First-principles data

DFT (r2SCAN) gives AgCu2O4 (I4_1/a, No. 88) (remark: the magnetic order is undecided) a maximum local moment m_max of 0.38 μB, a μ0M of 0.15 T, an unsigned degree of spin polarisation at EF of 0.00 % and a min(E_non-FM) − EFM of 2 meV per magnetic atom.
r2SCAN+rVV10 predicts that YAl3Se6 (P2/m, No. 10) has a calculated Eg^dir of 0.21 eV.
hybrid DFT (HSE06) predicts that Gd2Mo3O12 (Pba2) has a calculated Eg^dir of 5.11 eV.
r2SCAN+U gives Ni4FeO5 (I4/m) a bulk modulus of 205 GPa.
DFT (r2SCAN) gives RbBaHgSb (F-43m, No. 216) a theoretical density of 5.98 g/cm3 and an E_coh of 2.23 eV atom⁻¹.
r2SCAN+U+rVV10 predicts that VOF2 (Pmma) has a theoretical density of 3.32 g/cm3 and a ΔE vs. competing phases of 44 meV atom⁻¹. In experiments on VOF2 (phase not stated), the density is 3.396 g/cm³ (293 K, pycnometry).
r2SCAN+U+rVV10 predicts that CoSnO4 (R-3m) has a calculated bandgap of 0.63 eV.
r2SCAN+rVV10 gives HgWI6 (P-1, No. 2) a formation energy from the elements of -0.18 eV atom⁻¹.
hybrid DFT (HSE06) gives LiMgVO4 (Cmcm, No. 63) a calculated Eg^dir of 5.21 eV. Measurements on it find a band gap of 3.43 eV (powder, UV-Vis diffuse reflectance).
DFT (r2SCAN) gives CuBe2GaS4 (I-4, No. 82) a modulus of rigidity of 53 GPa and a Young's modulus of 134 GPa.
r2SCAN+rVV10 gives Zr4As4F7 (C2/m, No. 12) (no spin) a theoretical density of 5.62 g/cm3, an E_coh of 5.53 eV atom⁻¹ and a density of states at the Fermi energy of 0.068 per eV per atom.
DFT (r2SCAN) predicts that Ba2SnTe3 (P-3m1, No. 164) has a formation energy from the elements of -1.45 eV atom⁻¹.